Simulation summary

Calculations on Ru6MoW [P-6m2] with PET-OMAD-S (machine-learned potential) yield a bulk modulus of 304 GPa.
Calculations on CrMo2Ta3N6 [C2/m] (-2.25% biaxial strain in the (001) plane, other dimensions held) with GGA-PBE yield a mean distance to the closest neighbouring atom of 2.133 Å, a shortest bond length from N to its first coordination sphere of 2.104 Å and a longest N–X distance (X = first-shell neighbor) of 2.246 Å.
With PET-MAD-S 1.6 (machine-learned potential), we obtain for CSi3 [P3m1] a volume per atom of 14.6 Å3/atom.
With r²SCAN, we obtain for Mo3P (trimolybdenum phosphide) [I-42m] (-2.4% biaxial strain in the (001) plane) a (001) out-of-plane strain of 2.336 %.
With PBE+D3(BJ), we obtain for 2H-SnS2 [P-3m1] (+2% uniaxial strain along [1-100]) a volume per atom of 22.7 Å3/atom.
With HSE03, we obtain for ZrTiO4 (zirconium titanate) [Cmmm] a calculated minimum direct band gap of 3.543 eV. Experimentally, ZrTiO4 (alloy, Pbcn) has a band gap of 3.65 eV (diffuse reflectance at room temperature).
With GGA-PBEsol, we obtain for L10 iron platinum a volume per atom of 13.4 Å3/atom. Experiment gives it a volume of 13.70 Å³/atom (diffraction).
Calculations on GaInAs2 [P3m1] with PBEsol+D3 (remark: without LO-TO splitting) yield a highest Γ-point phonon frequency of 253 1/cm.